Simulation summary

Calculations on a (10-1) slab of In3BiTe (P21/m) with r²SCAN+rVV10 yield a surface energy γ of 0.34 J/m².

Calculations on BaIrF6 (R-3) with hybrid DFT (HSE06) yield a theoretical direct band gap of 2.18 eV, a mass per unit volume of 6.14 g/cm3 and a signed distance to the hull of all other phases (positive above) of -99 meV atom⁻¹.

With hybrid DFT (HSE06), we obtain for Lu2Ti3O7S2 (Pbcm) a V/N of 15.7 Å^3/atom.

Calculations on Ba5Hf4NbN10 (P4/n) with DFT (r2SCAN) yield a net spin moment of 0.00 μB per atom.

With hybrid DFT (HSE06), we obtain for NaBC (P-6m2) a theoretical direct band gap of 1.81 eV.

With DFT (r2SCAN), we obtain for Ba2GaVN4 (Cmc21) a formation enthalpy of -1.09 eV/atom.

With rev-vdW-DF2, we obtain for AlSBr (Pmmn) a formation enthalpy of -0.99 eV/atom.

Calculations on Hf2Ti6N8Te (Cmmm) with DFT (r2SCAN) yield a mass per unit volume of 6.50 g/cm3, a signed distance to the hull of all other phases (positive above) of 90 meV atom⁻¹, a cohesive energy of the solid of 6.56 eV/atom and a density of states at the Fermi level of 0.30 per eV per atom.

Calculations on Na2Si7As6 (C2/m) with r²SCAN+rVV10 yield a shear modulus G of 16 GPa and a Young's modulus (Y) of 42 GPa.

Calculations on a (10-12) slab of Ra2P2S6 (P31m) with r²SCAN+rVV10 yield a surface energy γ of 0.37 J/m².

Calculations on Rb2PbW3O12 (R32) with DFT (r2SCAN) yield a shear modulus G of 47 GPa and a Young's modulus (Y) of 119 GPa.

Calculations on a (10-11) slab of Sr2La2Mg2TaSbO12 (R3) with DFT (r2SCAN) (remark: may be polar) yield a surface energy γ of 1.46 J/m².

Calculations on Li2CaLuMgAlN4 (Pc) with DFT (r2SCAN) yield a formation enthalpy of -1.23 eV/atom.

Calculations on the (100) surface of Heusler Ru2TaGa (Fm-3m) with r²SCAN+rVV10 yield a vacuum work function of 3.67 eV.

With evGW0 from r²SCAN, we obtain for Y2AgGaO5 (P31m) a minimum direct band gap (evGW0) of 4.46 eV.

With DFT (r2SCAN), we obtain for Mg2SeS (Pmma) a formation enthalpy of -1.52 eV/atom.

With DFT (r2SCAN), we obtain for the (001) surface of Sr4Ti4CN7 (P-42m) a vacuum work function of 2.53 eV.

Calculations on Ti4GaC3Sb (R3m) with DFT (r2SCAN) yield a bulk modulus K of 161 GPa.

Calculations on RuNb38O39 (Pmmm) with DFT (r2SCAN) yield a formation enthalpy of -2.18 eV/atom.

Calculations on TiW2C2 (R-3m) with DFT (r2SCAN) yield a net spin moment of 0.00 μB per atom.

With DFT (r2SCAN), we obtain for alpha-MgH2 a hole self-trapping energy of 0.53 eV and a self-trapped hole level depth of 3.60 eV.

Calculations on DyScS3 (Pnma) with hybrid DFT (HSE06) (remark: 4f levels left out) yield a theoretical bandgap of 2.70 eV.

Calculations on Hf8C4N3 (C2/m) with r²SCAN+rVV10 yield a bulk modulus K of 243 GPa.

In experiments on Ba2ZrTiO6 (alloy, Pm-3m), the band gap is 3.3 eV (diffuse reflectance). With hybrid DFT (HSE06), we obtain for Ba2ZrTiO6 (R-3m) a theoretical direct band gap of 3.77 eV, a theoretical electronic band gap Eg with SOC included of 3.76 eV, a mass per unit volume of 6.21 g/cm3 and a signed distance to the hull of all other phases (positive above) of 10 meV atom⁻¹.

Calculations on HgBe2Te3 (I-4m2) with DFT (r2SCAN) yield a bulk modulus K of 52 GPa.

With DFT (r2SCAN), we obtain for BaGd6Sc7O13F (R3) a V/N of 18.1 Å^3/atom.

Calculations on PbSnSe2 (Cm) with vdW-DF3-opt2 yield a sliding energy barrier of 1.92 meV/Å².

Calculations on Sb8Te3 (R-3m) with r²SCAN+D4 yield a shear modulus G of 22 GPa and a Young's modulus (Y) of 55 GPa.

With DFT (r2SCAN), we obtain for Re3Co (Pmmn) a bulk modulus K of 354 GPa.

Calculations on Na2Tl2V2O7 (P-3) with DFT (r2SCAN) yield a mass per unit volume of 5.55 g/cm3 and a cohesive energy of the solid of 4.87 eV/atom.

With hybrid DFT (HSE06), we obtain for Cs2La2Ta3NbO14 (Cmm2) a theoretical electronic band gap Eg with SOC included of 3.46 eV, a mass per unit volume of 6.72 g/cm3 and a signed distance to the hull of all other phases (positive above) of 2 meV atom⁻¹.

Calculations on Bi2O2Se (I4/mmm) with r²SCAN+rVV10 yield a mass per unit volume of 9.58 g/cm3, a signed distance to the hull of all other phases (positive above) of -70 meV atom⁻¹ and a cohesive energy of the solid of 3.81 eV/atom.